SiGeO4 (F-43m), 1 + 1 superlattice
functional: PET-OMat-S (machine-learned potential)
mean atomic volume: 19 Å^3/atom

PrSbTe (P4/nmm, #129)
functional: r2SCAN meta-GGA
remark: doubtful: the cell isn't fully relaxed
magnetic moment per atom: 0.7 Bohr magnetons per atom

MoRu2Co (P-6m2)
functional: DFT (PBE)
lattice parameter a: 2.725 Å
lattice constant c: 8.499 Å
mass per unit volume: 10.85 g/cm³
avg. NN distance rNN: 2.607 Å
average distance from Mo to its 12 nearest neighbors: 2.722 Å

MnBi2Te4, ultrathin sheet, bilayer, one layer rotated by 180°, Te directly above Te
functional: PBE+D3(BJ)
EA: 4.1 eV

CaLaBi (Cmm2), 2 + 2 superlattice
functional: PET-OMAD-S (machine-learned potential)
enthalpy of formation: -0.7 eV atom⁻¹

Fe2CoNi2 (Cm, #8)
functional: RPBE
magnetic moment per atom: 1.6 Bohr magnetons per atom

GaSe, sheet, two layers, parallel, Se over Se
functional: HSE06 hybrid DFT
EA: 3.4 eV

yttrium niobate (I-4m2, #119)
functional: HSE06@PBE
calculated band gap Eg: 3.8 eV
observed: YNbO4 (monoclinic fergusonite, C2/c): band gap 4.56 eV (powder, 300 K, diffuse reflectance)

PdPtGeSi (Pc), 2 + 2 superlattice
functional: MACE-MPA-0 (machine-learned potential)
arithmetic mean of the Voigt and Reuss shear moduli: 50.62 GPa
polycrystalline Young's modulus (Hill): 135.8 GPa
isotropic Poisson ratio (VRH): 0.342
speed of sound (longitudinal, polycrystalline): 4.461 km/s
transverse acoustic velocity vT in polycrystalline form: 2.187 km/s
θD from the mean sound velocity: 291.5 K

In2AlGaN4 (Pm, #6), (2+2) SL
functional: PET-OMat-S (machine-learned potential)
mean atomic volume: 13 Å^3/atom

Cd2Zn2Se2TeS (P3m1), 1 + 1 superlattice
functional: DFT (PBEsol)
directional harmonic mean hole mass ⟨1/mh*⟩⁻¹: 0.193 m_e

W2CrMoN4 (P-6m2, #187), (2+2) SL
functional: DFT (PBEsol)
mass per unit volume: 12.47 g/cm³
avg. NN distance rNN: 2.118 Å
lattice parameter a: 2.823 Å
lattice constant c: 22.06 Å
average distance from Mo to its 6 nearest neighbors: 2.209 Å
average distance from Cr to its 6 nearest neighbors: 2.079 Å